Calculated properties

LuIn3 [Pm-3m] by LDA+U (remark: doubtful) -> average Fermi velocity 7.060 10⁵ m/s
CaMn4O8 [R-3m], +0.5% biaxial strain in the (0001) plane by DFT (PBEsol) -> lattice parameter along the a axis 5.638 Å, unit-cell parameter c 16.59 Å, density ρ 4.229 g/cm^3, average nearest-neighbor distance 1.948 Å, shortest O–neighbor distance in the first coordination shell 1.899 Å, maximum first-shell bond length around oxygen 1.938 Å
F6 Li2 Mn1 [P-3m1, #164], +1% biaxial strain in the (0001) plane by DFT (PBEsol) -> net magnetic moment μ 0.33 μB per atom
Sb [P63/mmc, #194] by DFT (PBE) (remark: doubtful: it includes the strain energy of another functional's geometry) -> total energy with respect to the R-3m structure 153.3 meV per atom
Ga6 N8 Si1 Zn1 [P-42m, #111] by PBE+D2 (remark: doubtful: it includes the strain energy of another functional's geometry) -> enthalpy of formation -0.63 eV atom⁻¹
Ga1 P1 [R-3m, #166], -2.4% biaxial strain in the (10-10) plane by HSE06@PBE -> theoretical minimum direct band gap 1.647 eV [experiment: unstrained Ga1 P1 (F-43m): smallest direct gap 2.88 eV (0 K, optical absorption)]
Al1 O3 Sc1 [P4/mbm, #127] by MACE-MPA-0 (machine-learned potential) -> Debye characteristic temperature from elastic data 828.9 K
SnSi4Ge5 [Cm] by DFT (PBEsol) -> enthalpy of formation 0.04 eV atom⁻¹
chalcopyrite AgGaS2 [I-42d] by HSE06@PBE -> theoretical minimum direct band gap 2.019 eV [experiment: band gap 2.7 eV (300 K, thermal gap)]
Al1 As2 Ga1 [P3m1, #156], +1% biaxial strain in the (0001) plane by HSE06@PBE -> theoretical band-gap energy 1.28 eV
fluorite TiO2 by DFT (PBE) -> ΔE relative to the rutile structure 257.8 meV per atom
Co2 Mn3 O5 [R-3m, #166], -2.25% biaxial strain in the (11-20) plane by DFT (PBE) -> net magnetic moment μ 1.82 μB per atom
O4 Ta1 W1 [Cmmm, #65] by DFT (PBEsol) -> enthalpy of formation -2.27 eV atom⁻¹
S3 Te2 Zn5 [R3m, #160] by DFT (r2SCAN) -> atomic volume 23.0 Å³ per atom
WTeO3Se3 [Cmm2] by PET-OMAD-S (machine-learned potential) -> atomic volume 26.5 Å³ per atom
Al1 Ga1 In2 O6 [R3, #146] by DFT (PBEsol) -> atomic volume 10.9 Å³ per atom
Co1 Re2 Si1 [F-43m, #216], on the lattice of Mn2CoSi by DFT (PBE) -> largest atomic spin magnetic moment 1.049 μB
C3 Ge1 Si4 [P63mc, #186] by rev-vdW-DF2 -> lattice parameter along the a axis 3.048 Å, unit-cell parameter c 26.06 Å, density ρ 3.501 g/cm^3, average nearest-neighbor distance 1.958 Å
Hf1 Li8 O6 [R-3, #148], at 3 GPa by DFT (PBEsol) -> lattice parameter along the a axis 5.391 Å, unit-cell parameter c 15.22 Å, density ρ 4.292 g/cm^3, average nearest-neighbor distance 1.905 Å, shortest Li–neighbor distance in the first coordination shell 1.853 Å, maximum first-shell bond length around lithium 2.587 Å
Li2 O2 Ta1 [P-3m1, #164], +1.5% shear strain between [010] and [100] by PET-OMAD-S (machine-learned potential) -> E_strained − E_unstrained 0.216 meV per atom, shear stress component 0.554 GPa
S5 Sn4 Zn1 [I4/mmm, #139], on the lattice of Sn4ZnSe5 by DFT (r2SCAN) -> average nearest-neighbor distance 2.455 Å, first-shell ⟨d⟩ at the S site 2.912 Å
TaZrSi2 [R-3m], +2% biaxial strain in the (0001) plane by MACE-MPA-0 (machine-learned potential) -> E_strained − E_unstrained 6.700 meV per atom, average in-plane stress (σxx + σyy)/2 (tensile > 0) 2.940 GPa
tetragonal BaC2 by DFT (PBE) -> atomic volume 23.3 Å³ per atom
Pt1 Se1 Te1, atomically thin sheet by hybrid DFT (HSE06) -> theoretical band-gap energy 1.52 eV
Nb3V3Sn2 [R32], +1.6% biaxial strain in the (0001) plane, other dimensions held by DFT (PBE) -> DOS near EF (about ±0.2 eV) 1.310 states/eV per atom
Ge3 Si2 Sn1 [P3m1, #156], +1.6% uniaxial strain along [1-100] by SCAN -> DOS near EF (about ±0.2 eV) 0.025 states/eV per atom
O5 S5 Ta4 [P-1, #2] by LAK (remark: doubtful: it includes the strain energy of another functional's geometry) -> enthalpy of formation -1.83 eV atom⁻¹
α-quartz SiO2 [P3221] by DFT (r2SCAN) -> atomic volume 12.6 Å³ per atom [experiment: volume 12.55 Å³/atom (diffraction)]
B3 N4 Sb1 [Imm2, #44] by GFN1-xTB (tight binding) -> atomic volume 13.4 Å³ per atom
I1 P1 W1, atomically thin sheet by DFT (PBE) (remark: without LO-TO splitting) -> highest Γ-point phonon frequency 310 cm^-1
B2 Co3 Gd1 [P6/mmm, #191], +1.5% uniaxial strain along [0001] by DFT (PBEsol) -> mean transverse strain ε_trans -0.482 %
Sb1 Sc1 Se2 Te1, atomically thin sheet by hybrid DFT (HSE06) (remark: doubtful) -> electron affinity χ 4.62 eV